Calculated properties

AlBN2 [P-4m2], +3.6% shear strain between [100] and [001]
functional: PET-MAD-S 1.6+D3(BJ) (machine-learned potential)
remark: without LO-TO splitting
highest zone-center phonon frequency: 972 cm-1

KLaHfO4 [P4/nmm]
functional: MACE-MPA-0 (machine-learned potential)
remark: without LO-TO splitting
highest zone-center phonon frequency: 770 cm-1

Cd2In3GaO8 [R-3m]
functional: MACE-MPA-0 (machine-learned potential)
remark: without LO-TO splitting
highest zone-center phonon frequency: 590 cm-1

B20 cobalt monosilicide [P2_13]
functional: GFN1-xTB (tight binding)
remark: without LO-TO splitting
highest zone-center phonon frequency: 410 cm-1
experimental value: highest zone-centre phonon = 423.4 cm⁻¹ (B20 cubic, single crystal, 40 K, inelastic neutron scattering)

ordered Mo0.5W0.5O2 [Cmmm]
functional: PET-OMAD-S (machine-learned potential)
remark: without LO-TO splitting
highest zone-center phonon frequency: 759 cm-1

zirconium tetraiodide [P-43m]
functional: r2SCAN+D3(BJ)
remark: without LO-TO splitting
highest zone-center phonon frequency: 250 cm-1

wurtzite zinc sulfide [P6_3mc], ε = +2.25% along [0001], all other strain components zero
functional: PBEsol
remark: without LO-TO splitting
highest zone-center phonon frequency: 321 cm-1
experimental value: unstrained ZnS (F-43m): highest zone-centre phonon = 277 cm⁻¹ (Raman scattering at room temperature)

ordered Sr0.5Ca0.5O [R-3m], P = 2 GPa
functional: r2SCAN
remark: without LO-TO splitting
highest zone-center phonon frequency: 467 cm-1

chromium(III) telluride [R-3]
functional: PET-OMat-S (machine-learned potential)
remark: without LO-TO splitting
highest zone-center phonon frequency: 221 cm-1

ordered Sc0.8Ga0.2N [R-3m]
functional: PBEsol
remark: without LO-TO splitting
highest zone-center phonon frequency: 661 cm-1

marcasite FeTe2 [Pnnm]
functional: PBEsol
remark: without LO-TO splitting
highest zone-center phonon frequency: 278 cm-1

cubic Laves phase ZrNi2
functional: PBEsol
remark: without LO-TO splitting
highest zone-center phonon frequency: 353 cm-1

Pd5Co3Ni2 [Cmmm]
functional: EAM (force field)
remark: without LO-TO splitting
highest zone-center phonon frequency: 257 cm-1

YInN2 [P-3m1]
functional: r2SCAN
remark: without LO-TO splitting
highest zone-center phonon frequency: 596 cm-1

Mn2CoNi [P4/mmm]
functional: MEAM (force field)
remark: doubtful: it relaxed to a cell whose proportions differ from the given one's by over 8%; without LO-TO splitting
highest zone-center phonon frequency: 277 cm-1

Zr2NbV2Re [C2/m]
functional: PBE
remark: without LO-TO splitting
highest zone-center phonon frequency: 317 cm-1